First-principles data

InIrY2 in P4/mmm, no. 123, V_{In}×, 32-site supercell, all Δμ = 0 relative to the elemental phases; hybrid DFT (HSE06) (remark: doubtful: it includes the strain energy of another functional's geometry); formation energy E_f: 1.5 eV
(10-10)-oriented ZrYP2 surface in R-3m, no. 166, 6.6 Å thin film; DFT (r2SCAN); E_vac − EF: 3.8 eV
Zr3TiTa4Ge4 in Amm2; DFT (PBEsol); cell volume per atom: 18 Å3/atom
Ti4Ru5Sn in P4/mmm; r2SCAN+D3(BJ)-ATM (remark: doubtful: it includes the strain energy of another functional's geometry); formation energy: -0.7 eV/atom
InGa2AlAs4 in C2/m, neutral In-on-Ga antisite, 32-atom cell, from the pure elements; DFT (PBEsol); formation energy E_f: 0.1 eV
(100)-oriented CsBr2 surface in I4/mmm, no. 139, 12.2 Å thin film; sX-LDA; EA: 3.7 eV
(010)-oriented YLuO4 surface in Cm, no. 8, 5.4 Å thin film; DFT (r2SCAN); EA: 1.3 eV
(010)-oriented palladium diselenide surface in Pa-3, no. 205, 12.0 Å thin film; hybrid DFT (HSE06); E_vac − EF: 4.8 eV [lab value: PdSe2 (puckered pentagonal layered, Pbca): work function = 4.88 eV (film, 20 layers, Kelvin probe force microscopy)]